DFT results

ordered Ti₀.₅Hf₀.₅Ga₃ [P4/mmm] by PET-OMat-S (machine-learned potential) => V/N 17 A^3/atom
Hf1 Pt3 Zn3 Zr2 [Amm2] by DFT (PBEsol) => V/N 17 A^3/atom
Al1 O4 W1 [Cmmm] by vdW-DF2 => V/N 11 A^3/atom [observed: Al1 O4 W1 (C2/m): volume = 9.78 Å³/atom (diffraction)]
MgCd3Te4 [R3m] by DFT (PBEsol) => V/N 34 A^3/atom
Ta₂AlC MAX phase [P6₃/mmc], biaxial ε_∥ = -3%, (112̄0) plane by PET-MAD-S 1.6 (machine-learned potential) => V/N 14 A^3/atom
Ag1 Al4 Cu1 [P3m1] by r²SCAN+D3(BJ) => V/N 15 A^3/atom
Ag2 Y1 [I4/mmm] by hybrid DFT (HSE06) => V/N 22 A^3/atom
Ca1 F6 Si1 [Fm3̄m] by AM05 => V/N 15 A^3/atom